Calculated properties

We ran rev-vdW-DF2 on trigonal WTaSeTe3 (space group P3m1, #156) and found that its volume is 24.9 Å³/atom. We ran r2SCAN+D3(BJ) on TaTiS2Te2 (space group P-6m2) and found that its density of states within about 0.2 eV of the Fermi level is 0.686 states/eV per atom. We ran DFT (LDA) on rhombohedral Cs2Ga2Br3F3 (space group R3m, #160) (remark: doubtful) and found that its hole mass (harmonic mean over directions) is 0.808 m_e. When hexagonal PbS (space group P6_3/mmc, #194) is calculated with DFT-r2SCAN, the volume is 32.4 Å³/atom. Experimentally, PbS (Fm-3m) has a volume of 25.98 Å³/atom (200 K, diffraction). We ran PBE+rVV10L+U on orthorhombic ordered CuCl0.6Br0.4 (space group Immm, #71) and found that its mean electron effective mass is 0.23 m_e. When tetragonal ordered HgS0.5Se0.5 (space group P-4m2, #115) is calculated with MS2, the volume is 27.6 Å³/atom. When rhombohedral Mn2NiCdSb2 (space group R3m, #160) is calculated with DFT-PBEsol, the formation energy is 0.19 eV/atom. When RbAg4In6 (space group P-6m2) (at 2 GPa) is calculated with DFT (LDA), the density of states within about 0.4 eV of the Fermi level is 0.322 states/eV per atom. When Pb2ZrVS6 (space group P-3m1) is calculated with DFT-PBE, the formation energy is -0.78 eV/atom. When hexagonal InB2N3 (space group P6_3/mcm, #193) is calculated with r2SCAN+rVV10, the mean electron effective mass is 0.80 m_e. We ran LAK on C14 Laves phase TiFe2 (space group P63/mmc) (-4.5% biaxial strain in the (0001) plane) (remark: doubtful) and found that its density of states within about 0.4 eV of the Fermi level is 0.599 states/eV per atom, its spin polarisation near the Fermi level is -4.46 % and its largest spin moment on one atom is 2.339 μB. Experimentally, TiFe2 (P63/mmc) has an ordered moment of 1.4 μB (for Fe, the largest, on the 6h site, at 4 K). When orthorhombic TiWCoAl (space group Pmmm, #47) is calculated with DFT-PBEsol, the density of states within about 0.2 eV of the Fermi level is 1.069 states/eV per atom and the mean Fermi velocity is 3.098 10⁵ m/s. We ran LDA (VWN) on SrRu2PbO6 (space group P4/mmm) (at 2 GPa) and found that its density of states within about 0.2 eV of the Fermi level is 1.024 states/eV per atom. When orthorhombic MgScGaO4 (space group Imma, #74) is calculated with DFT-PBEsol, the shear modulus (Hill average) is 71.41 GPa, the Young's modulus (Hill average) is 186.7 GPa, the Poisson's ratio (Hill average) is 0.308, the longitudinal speed of sound in a polycrystal is 7.723 km/s and the transverse speed of sound in a polycrystal is 4.072 km/s. When monoclinic ordered SnSe0.75S1.25 (space group Cm, #8) is calculated with PBE+D3(BJ) (remark: doubtful), the hole mass (harmonic mean over directions) is 1.054 m_e. When trigonal ordered Mo0.75W0.25S1.25Se0.75 (space group P3m1, #156) is calculated with HSE06@PBE, the theoretical smallest direct gap is 2.014 eV. We ran PET-OMat-S (machine-learned potential) on trigonal Sc4AlBN6 (space group P3m1, #156) (remark: without LO-TO splitting) and found that its highest zone-center phonon frequency is 1181 cm-1. We ran DFT-r2SCAN on K2NiF4-type Sr2ZrO4 ((001) in-plane biaxial strain of +1.6%) (remark: doubtful) and found that its mean electron effective mass is 0.56 m_e. We ran DFT-PBE on monoclinic ordered CuIn0.5Al0.5O2 (space group C2/m, #12) and found that its volume is 12.4 Å³/atom. We ran PBE+D3(BJ) on monoclinic SnMoTe4 (space group P2_1/m, #11) and found that its theoretical band gap is 0.00 eV. When bcc K is calculated with DFT-PBE, the theoretical band gap is 0.00 eV. In experiments on it, the band gap is 0 eV (a metal, no gap). We ran DFT (LDA) on cubic BaGd (space group Pm-3m, #221) ((001) in-plane biaxial strain of +1%) and found that its volume is 38.6 Å³/atom. When cubic PbTiO3 (relaxed from Pm-3m) is calculated with MACE-MPA-0+D3(BJ) (machine-learned potential), the formation energy is -2.50 eV/atom. In experiments on PbTiO3 (P4mm), the formation enthalpy is -1195 kJ/mol, or -2.4765 eV/atom (298 K). We ran DFT-PBE on triclinic Cr3SnAs7 (space group P-1, #2) and found that its theoretical gap between filled and empty bands at the mesh's k-points, which can be wider than the band gap (0 if under 0.1 eV) is 0.00 eV. We ran DFT (LDA) on Ti3V3GaGe (space group R3) and found that its theoretical band gap is 0.00 eV. We ran PET-MAD-S 1.6 (machine-learned potential) on trigonal Ga3AlN3P (space group P3m1, #156) and found that its bulk modulus is 143 GPa. When Au4C3 (space group R-3m) is calculated with PW91, the density of states within about 0.2 eV of the Fermi level is 0.423 states/eV per atom. We ran rigid-ion Morse (force field) on orthorhombic ordered Sn0.25Ge0.25Si0.5O2 (space group Cmm2, #35) (-3% [100] uniaxial strain) and found that its volume is 9.3 Å³/atom. We ran DFT-PBE on rhombohedral BaTiO3 (space group R3m) (+3% biaxial strain in the (0001) plane, other dimensions held) (remark: doubtful: the result may have an error that comes from the set-up or the analysis) and found that its hole mass (harmonic mean over directions) is 1.501 m_e. We ran MACE-MPA-0 (machine-learned potential) on tetragonal NbNiAl2 (space group I-4m2, #119) ((001) in-plane biaxial strain of +3%) and found that its volume is 15.3 Å³/atom. We ran DFT-PBE on rutile FeF2 (space group P42/mnm) and found that its largest spin moment on one atom is 3.603 μB. As measured, FeF2 (P42/mnm) has an ordered moment of 3.93 μB (rutile, single crystal, for Fe, high-energy nonresonant magnetic x-ray diffraction). When cubic CoPb2TeO6 (space group Fm-3m, #225) ((001) in-plane biaxial strain of +3%) is calculated with DFT-PBEsol (remark: not the ground state), the theoretical band gap is 0.00 eV.